Task: estimate the PBE result for TiRuTe (F-43m) (+1.5% biaxial strain in the (111) plane).
Answer: volume 19.5 Å³ per atom

Q: What does rev-vdW-DF2 give for Sn₆S (P-31c) (ε_biax = -1% in the (0001) plane)?
A: The volume is 26.0 Å³ per atom.

Q: What does SevenNet-0 (machine-learned potential) give for SnMg₂GeO₆ (R3) (+1% [11-20] uniaxial strain)?
A: The volume is 10.9 Å³ per atom.

Q: What does PBEsol give for CoPtOSe (R3m) (ε_biax = +0.8% in the (0001) plane)?
A: The volume is 13.6 Å³ per atom.

Task: estimate the r²SCAN result for GaAl₂InAs₃Sb (P1) (P1 atomic arrangement with 54% mixed pairs).
Answer: volume 25.7 Å³ per atom

Measurements on unstrained Nb2MgBa3O9 (P-3m1) find a volume of 13.65 Å³/atom (diffraction).
Task: estimate the PBEsol result for Nb₂MgBa₃O₉ (P-3m1) (-3.6% [0001] uniaxial strain).
Answer: volume 13.3 Å³ per atom

Task: estimate the PET-OMAD-S (machine-learned potential) result for SnSi₃C₂Ge₂ (Pm) (at a pressure of 20 GPa).
Answer: volume 13.5 Å³ per atom

Task: estimate the PBEsol result for Ni4Bi3Sb (P-6m2) (+3% uniaxial strain along [1-100]).
Answer: volume 18.5 Å³ per atom